(10-10) hexagonal Zr3PdAu2Zn3 surface in #189, 12.9 Å film by HISS (remark: doubtful: it includes the strain energy of another functional's geometry) → E_surf 2.03 J m⁻²
(101) tetragonal Sc2Rh4Pt2B surface in #139, 18.4 Å film by DFT-PBEsol → calculated VBM–CBM gap 0.00 eV
monoclinic BaSnNb2O8 in #12 by DFT-HSE06 → atomic volume 17.7 Å³/atom
ScInSe2 in R-3m, (11-20) surface, 3.9 Å film by DFT-HSE06 → calculated VBM–CBM gap 2.63 eV
CaScZnGa in F-43m, (110) surface, 12.2 Å film by DFT-HSE06 → electronic DOS in a window of about ±0.2 eV centered on the Fermi energy 0.398 states/eV per atom
CsPtF6, (11-20) slab, about 8 Å thick (on the ordered crystal's own axes), with Cl for the outermost F by HISS+SOC → electronic DOS in a window of about ±0.2 eV centered on the Fermi energy 0.371 states/eV per atom
(10-11) rhombohedral PtAg surface in #166, 4.8 Å film by DFT-HSE06 → WF 5.05 eV
rhombohedral Zr2Ti2NbN5 in #160, neutral Zr_Nb defect, 40-atom cell by DFT-r2SCAN (remark: doubtful: the cells may differ in a second way, such as a distortion that only some of them made, so their differences needn't come from the stated change) → maximum host-atom displacement Δr_max 0.123 Å
ZrSnO4 in I-4m2, (100) surface, 4.0 Å film by r²SCAN+D3(BJ)-ATM → CBM depth below vacuum 4.60 eV
(010) monoclinic AgCd2GaSe4 surface in #8, 4.2 Å film by DFT-PBEsol → calculated lowest direct bandgap 1.823 eV [lab value: bulk AgCd2GaSe4 (Pmn21): band gap 1.7 eV (293 K, optical absorption edge)]
WC-type tantalum(III) nitride, vanadium dopant on a Ta site, 1 in 18 by r²SCAN+SOC → electronic DOS in a window of about ±0.4 eV centered on the Fermi energy 0.042 states/eV per atom
Rb2CaZn2Se2S2 in Cm by DFT-HSE06 → ρ 3.835 g/cc, average nearest-neighbor distance 2.669 Å, a 15.75 Å, unit cell dimension b 4.098 Å, length of lattice vector c 8.019 Å, cell angle beta (conventional cell) 109.4 °
orthorhombic TiNb12Al3 in #47, neutral V_Nb defect (site 2 of 5), 32-atom cell by DFT-HSE06 → electronic DOS in a window of about ±0.4 eV centered on the Fermi energy 0.790 states/eV per atom
(0001) hexagonal NbNi3 surface in #194, 4.3 Å film by DFT-HSE06 (remark: doubtful: it includes the strain energy of another functional's geometry) → E_surf 2.14 J m⁻²
In2GaAl3N6 in Pm, neutral N vacancy (site 2 of 6), 24-atom cell by DFT-r2SCAN → average outward breathing displacement of the defect's nearest neighbours -0.010 Å, maximum host-atom displacement Δr_max 0.187 Å
tetragonal AgAl2Te4 in #111, neutral V_Ag defect, 28-atom cell by WC → electronic DOS in a window of about ±0.4 eV centered on the Fermi energy 0.221 states/eV per atom
tetragonal AgCu2Cl4 in #111, neutral V_Ag defect, 28-atom cell by DFT-r2SCAN → electronic DOS in a window of about ±0.4 eV centered on the Fermi energy 0.705 states/eV per atom, spin polarization ratio near the Fermi energy -63.24 %, net spin magnetic moment per cell 4.999 μB, largest atomic spin magnetic moment 0.407 μB
KAgReBrCl5 in P1 by TM → net magnetization 0.33 Bohr magnetons per atom
K2Li2HfSe4 in C2/m by DFT-PBEsol → min. optical phonon freq. at Γ (imag. as negative) 55.46 cm⁻¹
(11-20) trigonal SrRuNiO6 surface in #149, 7.5 Å film by DFT-HSE06 (remark: doubtful: this k-mesh is coarse for a metal) → ionisation energy 7.15 eV
cubic Cu4SnPb7 in #215 by DFT-r2SCAN → ρ 10.19 g/cc, average nearest-neighbor distance 2.859 Å, a 6.674 Å, average distance from Sn to its 4 nearest neighbors 2.796 Å, average distance from Pb to its 4 nearest neighbors 2.904 Å
rhombohedral LuScC3N6 in #146 by r²SCAN+rVV10 (remark: doubtful: it includes the strain energy of another functional's geometry) → enthalpy of mixing ΔH_mix from the R32 end members Lu2C3N6 and Sc2C3N6 -0.028 meV/atom
Ni3CuAl2 in Cmmm, neutral Ni vacancy (next to 4 Al, 4 Cu and 4 Ni), 36-atom cell, from the pure elements by DFT-r2SCAN → formation enthalpy 1.44 eV
rhombohedral InSnI3 in #148 by EV93 (remark: doubtful) → average electronic part of the relative permittivity 5.406, mean long-wavelength refractive index 2.325
Zr2O, (010) film, about 8 Å thick, with Sn for the outermost Zr by DFT-PBEsol → WF 4.19 eV
rhombohedral MgIn2GeO6 in #146, neutral V_In defect (site 2 of 2), 40-atom cell by RS-DDH → calculated HOMO-LUMO gap 1.948 eV, net spin magnetic moment per cell 3 μB, largest atomic spin magnetic moment 0.756 μB
hexagonal CoNi2InSb in #187, Hg_In defect, 1 in 6 by DFT-PBEsol → a 4.126 Å, length of lattice vector c 5.124 Å, average of the 8 shortest interatomic distances from the doping site 2.697 Å, relative change in mean atomic volume 0.132 %
(001) perovskite CaNbO3 surface, 10.9 Å film by r²SCAN+D3(BJ) → electronic DOS in a window of about ±0.2 eV centered on the Fermi energy 0.349 states/eV per atom
monoclinic TiSe2S in #11 by DFT-r2SCAN (remark: doubtful: it includes the strain energy of another functional's geometry) → formation energy -1.00 eV/atom
(100) tetragonal MnCu4S5 surface in #82, 12.1 Å film by DFT-PBEsol → electronic DOS in a window of about ±0.2 eV centered on the Fermi energy 0.430 states/eV per atom, spin polarization ratio near the Fermi energy 42.65 %, largest atomic spin magnetic moment 1.817 μB
RbCuCl3 in I4/mmm, neutral O interstitial, 30-atom cell by DFT-HSE06 → calculated largest gap near E_F 1.990 eV, net spin magnetic moment per cell 0.000 μB, largest atomic spin magnetic moment 0.613 μB
trigonal ordered Zr0.25Ti0.75Zn2 in #156 by DFT-r2SCAN → a 5.073 Å, length of lattice vector c 8.203 Å